GGA-PBE run on Eu₃Sb₄S₉ [Pnma, No. 62] finished: energy of formation = -0.98 eV/atom
SCAN run on Ga₄SnS₇ [Pc, No. 7] finished: energy of formation = -0.74 eV/atom
HSE06+D3 run on wolframite-type MgMoO₄ [P2/c, No. 13] finished: energy of formation = -2.29 eV/atom; vs observed: MgMoO4 (C2/m): formation enthalpy = -341.2 kcal/mol (298 K, EMF)
AM05 run on UAs₂ [P4/nmm, No. 129] finished: energy of formation = -0.60 eV/atom; vs observed: formation enthalpy = -251 kJ/mol (298 K)
PBE+D3 run on NdTe2 [P4/nmm] finished: energy of formation = -1.31 eV/atom
revPBE+D3 run on FePS₃ [C2/m, No. 12] (remark: D3 may have made this false) finished: energy of formation = -0.39 eV/atom
AM05 run on cubic Laves phase NdIr₂ finished: energy of formation = -0.65 eV/atom; vs observed: formation enthalpy = -203 kJ/mol (give or take 0.016, by direct synthesis calorimetry)
BLYP run on CaFeSi2O6 [C2/c] finished: energy of formation = -2.60 eV/atom; vs observed: formation enthalpy = -2844.2 kJ/mol (hedenbergite, 298 K)
PBE0 run on chalcopyrite LiInTe₂ finished: energy of formation = -0.79 eV/atom
r2SCAN+rVV10 run on PrNi [Cmcm] finished: energy of formation = -0.22 eV/atom; vs observed: formation enthalpy = -56.2 kJ/mol (by direct synthesis calorimetry)
GGA-PBE run on K₂Hg₃Sn₂S₈ [Aea2, No. 41] finished: energy of formation = -0.54 eV/atom
r2SCANh run on MgIn2S4 [Imma] finished: energy of formation = -1.07 eV/atom
LAK run on tetragonal TiRh finished: energy of formation = -0.76 eV/atom; vs observed: TiRh (phase not stated): formation enthalpy = -143 kJ/mol (calorimetry at 1400 K, high-temperature mixing calorimetry)
revPBE run on A-type Ce₂O₃ finished: energy of formation = -3.14 eV/atom; vs observed: formation enthalpy = -1790 kJ/mol, or -3.72 eV/atom (A-type hexagonal, 298 K)
PET-OMat (a learned potential that was trained on PBE), at its own relaxed structure and not DFT's run on L12 Mn3Ir [Pm-3m] finished: energy of formation = -0.14 eV/atom
r2SCAN+rVV10, corrected for spin-orbit coupling run on KAg₂SbS₃ [P-1, No. 2] finished: energy of formation = -0.54 eV/atom